r2SCAN gives Sc4Se3S (Cmmm) an enthalpy of formation of -1.89 eV atom⁻¹. HSE06 gives Ag3PS4 (Pmn21) a calculated direct band gap of 2.24 eV. Measurements on it find a band gap of 2.43 eV (powder, diffuse reflectance). Boltzmann equation in r2SCAN, with Al's mass set to 114.8 gives ZnAl2SnP4 (I-42m, #121) (temperature: 300, grain: 20, mass of: Al, mass: 114.8) a Tr(κph)/3 at room temperature from the phonon Boltzmann equation at the r2SCAN level, with one atomic species assigned a different mass of 54.76 W/(m·K), a lattice thermal conductivity along the most conductive direction at room temperature (BTE, r2SCAN, atomic mass of one element changed) of 56.02 W/(m·K), a minimum over directions of the lattice thermal conductivity κl at room temperature from r2SCAN Boltzmann transport with mass substitution on one element of 52.25 W/(m·K), a ratio of κph along the most conductive direction to that along the least conductive at room temperature with one element assigned a different mass (Boltzmann transport, r²SCAN meta-GGA) of 1.07, a r2SCAN BTE isotope-pure κph at room temperature, averaged over directions, with one element assigned a different mass of 60.34 W/(m·K) and an average phonon linewidth-to-frequency ratio at room temperature from the r2SCAN Boltzmann transport equation with the mass of one element modified of 0.24 %. r2SCAN predicts that Ho2C2Te (C2/m) (remark: 4f moments left out) has a magnetic moment per atom of 0.00 μ_B/atom. HSE06 gives Rb3TaO4 (Pnma, #62) a mean atomic volume of 22.4 Å^3/atom. r2SCAN predicts that Sr2Pt4In3 (Cmce, #64) has a mean atomic volume of 21.6 Å^3/atom. r2SCAN+rVV10 gives the (110) Na2In2GeS6 surface (Cc, #9) (remark: perhaps lowered by a distortion) a surface energy γ of 0.51 J/m^2. Meep, on r2SCAN predicts that AlTi4ON2 (P63/mmc, #194) has an extinction ratio of the wire-grid polariser at a wavelength of 365 nm of 17.7 dB and a wire-grid transmission for the passed polarisation at 365 nm of 62 %. r2SCAN predicts that EuIr4In2Ge4 (I-42m, #121) has a G of 82 GPa and a modulus of elasticity of 208 GPa. r2SCAN gives NbMo7 (Fm-3m, #225) a magnetic moment per atom of 0.00 μ_B/atom. r2SCAN predicts that BaAu3Zn2 (Cmcm) has a calculated band gap of 0.00 eV. r2SCAN+rVV10 predicts that ordered ZnSe0.8S0.2 (R3m, #160) has a lattice contribution to the thermal conductivity along a at room temperature (Boltzmann transport, r2SCAN functional) of 15.94 W/(m·K), a lattice thermal cond. κ_latt ∥ b (T = 300 K, r2SCAN, Boltzmann eq.) of 15.94 W/(m·K), a c-axis lattice thermal conductivity at room temperature from the Boltzmann transport equation with r2SCAN of 13.68 W/(m·K), a mean free path above which phonons carry half of the heat at room temperature (Boltzmann transport, r²SCAN) of 245.2 nm, an average lattice thermal conductivity κL at room temperature without isotope scattering (Boltzmann transport equation, r2SCAN) of 15.82 W/(m·K) and a r2SCAN BTE 4ph share of heat-carrying phonon scattering at room temperature of 14.0 %.